Calculated properties

Calculations on NiCu₂Al [I4̄m2] with DFT-r2SCAN yield an E_f of -0.3 eV per atom.
Calculations on NbPd₂Al₃ (101) [P4/mmm] (14.1 Å thick film) with DFT (LDA) yield a D(E) averaged from about 0.2 eV below to about 0.2 eV above EF of 0.414 states/eV per atom.
With r2SCAN+rVV10, we obtain for Ca₂CrNbO₆ (010) [P2₁/c] (8.2 Å thick film) (remark: not the ground state) an electron affinity of 3.6 eV.
With DFT-r2SCAN, we obtain for a palladium-for-nickel substitution (PdNi) in ordered PtNiGe₀.₅Si₀.₅ [P4mm] (1-in-8 replacement) a D(E) averaged from about 0.4 eV below to about 0.4 eV above EF of 0.196 states/eV per atom.
Calculations on Cu₅Pd₃Sn₃ [Cm] with DFT-PBEsol yield an E_f of -0.2 eV per atom.
Calculations on a neutral Cu vacancy in Ag4CuIn [P4/mmm] (24-atom cell, from the pure elements) with PET-OMAD-S (machine-learned potential) yield a defect formation enthalpy ΔHf of 0.5 eV.
Calculations on a molybdenum-for-tungsten substitution (MoW) (site 4 of 4) in ordered WS₀.₅Se₁.₅ [P3m1] (1-in-12 replacement) with DFT-HSE06 yield a calculated widest band gap in the vicinity of the Fermi level of 1.288 eV and a calculated E_gap (HOMO-LUMO) of 1.288 eV.
Calculations on AlB2-type chromium diboride (112̄0) (5.9 Å thick film) with DFT (LDA) yield a D(E) averaged from about 0.2 eV below to about 0.2 eV above EF of 0.435 states/eV per atom, a spin polarization near the Fermi level of -5.59 % and a max. atomic spin moment ms of 0.651 μB.
Calculations on La₅As₄Bi [I4/mmm] with DFT-PBEsol yield an elastic stiffness c33 of 161.2 GPa, an elastic stiffness c44 of 24.91 GPa, an isotropic Poisson ratio (VRH) of 0.257, a longitudinal wave velocity of the polycrystalline aggregate of 4.186 km/s, a shear sound speed (polycrystalline) of 2.394 km/s and an elastic-constant Debye temperature TD of 255.2 K.
Calculations on ordered CdSn₀.₅Si₀.₅P₂ (100) [I4̄] (8.6 Å thick film) with MS1 yield an electron affinity of 4.0 eV.
In the lab, Ba2CoWO6 (Fm-3m) shows a saturation moment per atom of 0.21 μB (in a saturating field, 1.6 K, pulsed-field magnetization). Calculations on Ba2CoWO6 [Fm-3m] with WC yield a total magnetic moment per atom of 0.3 Bohr magnetons per atom.
Calculations on a selenium-for-phosphorus substitution (SeP) (site 4 of 4) in Zr₇P₄ [P1̄] (1-in-16 replacement) with SOGGA (remark: doubtful: it includes the strain energy of another functional's geometry) yield an energy of substitution of 0.4 eV.
With DFT-r2SCAN, we obtain for Tl₅BiSe₄ (110) [C2/m] (8.3 Å thick film) an E_surf of 0.2 J/m2.
Calculations on Cs₈K₂Cu₂O₄TeS [I4/mmm] with DFT-PBEsol (remark: doubtful) yield an orientationally averaged effective hole mass (harmonic average) of 1.976 m₀.
Calculations on a slab model of the (110) surface of Pd₃In₂Sb (approximately 12 Å thick, indexed in the ordered unit cell, with Cd on the outermost In sites) with DFT-HSE06 yield a D(E) averaged from about 0.2 eV below to about 0.2 eV above EF of 0.226 states/eV per atom.
With DFT-PBEsol, we obtain for a gallium-for-zinc substitution (GaZn) (site 2 of 3) in BaZn₅ [Cmcm] (1-in-20 replacement) an energy of substitution of -0.2 eV.
Calculations on Co2NiPd [Pmm2] with RPA@PBEsol (remark: doubtful: it includes the strain energy of another functional's geometry) yield a CoNi–CoPd mixing energy (P6̄m2 endmembers as reference) of 18.73 meV/atom.
Calculations on the (100) surface of Cd3SnSe4 [I-42m] (6.2 Å film) with N12 yield a calculated band gap Eg of 1.0 eV.
Calculations on a phosphorus-for-oxygen substitution (PO) (next to 1 Cu and 2 W) in CuGaW₂O₈ [C2/c] (1-in-32 replacement) with DFT-HSE06 yield a calculated widest band gap in the vicinity of the Fermi level of 1.319 eV, a calculated E_gap (HOMO-LUMO) of 1.319 eV, a net magnetic moment of the simulation cell (spin only) of 1 μB and a max. atomic spin moment ms of 0.418 μB.
With DFT-HSE06, we obtain for LaNi₂GeN [Cmcm] a D(E) averaged from about 0.2 eV below to about 0.2 eV above EF of 0.332 states/eV per atom.
With DFT-PBEsol, we obtain for Ba₃Mg₂Zn (101) [P4/mmm] (11.7 Å thick film) an E_surf of 0.5 J/m2.
Calculations on Y₅Sc₃C₂N₂S₄ [Cm] with PET-OMat-S (machine-learned potential) yield an E_f of -1.6 eV per atom.
With MS-PBEl, we obtain for Hf₃PtS₄Te₄ [P2/m] (remark: doubtful: it includes the strain energy of another functional's geometry) an E_f of -0.8 eV per atom.
In the lab, SrCuSeF (P4/nmm) shows an optical gap of 2.8 eV (at an unstated temperature, by optical transmission, on a film). Calculations on SrCuSeF [P4/nmm] with DD-r2SCANH yield a calculated widest band gap in the vicinity of the Fermi level of 3.101 eV and a calculated E_gap (HOMO-LUMO) of 3.101 eV.
Calculations on Sn substituting for Ge in chalcopyrite ZnGeAs2 [I-42d] (1 in 8) with DFT-r2SCAN yield an a-axis lattice constant of 5.703 Å, a c-axis lattice parameter of 11.25 Å, a mean distance between the dopant and its 4 nearest neighbours of 2.589 Å and a lattice volume change on a per-atom basis of 1.514 %.
With DFT-r2SCAN, we obtain for RuCuAl [F4̄3m] an a-axis lattice constant of 5.628 Å.
Calculations on Fr₂Se₃ (110) [Cmc2₁] (19.5 Å thick film) with DFT-r2SCAN yield an electron affinity of 2.6 eV.
With DFT-PBEsol, we obtain for Zr₄NiAg [P4/mcc] a lowest Γ-point phonon frequency excluding acoustic modes (imaginary reported as negative) of 75.34 cm-1.
Calculations on ordered Mg₀.₅Hg₀.₅S [Cm] with MACE-MPA-0 (machine-learned potential) yield an incompressibility of 52 GPa.
Calculations on SrLa₂ (101̄1) [P3̄m1] (9.3 Å thick film) with DFT-r2SCAN yield a vacuum work function of 2.7 eV.
With DFT-r2SCAN, we obtain for a neutral Zn vacancy in Zn2TiO4 [Fd-3m] (28-atom cell) a net magnetic moment of the simulation cell (spin only) of 2 μB and a max. atomic spin moment ms of 0.143 μB.
Calculations on an aluminum-for-germanium substitution (AlGe) in GaGe₂Bi [I4̄2d] (1-in-16 replacement) with MACE-MPA-0 (machine-learned potential) yield an energy of substitution of 0.2 eV.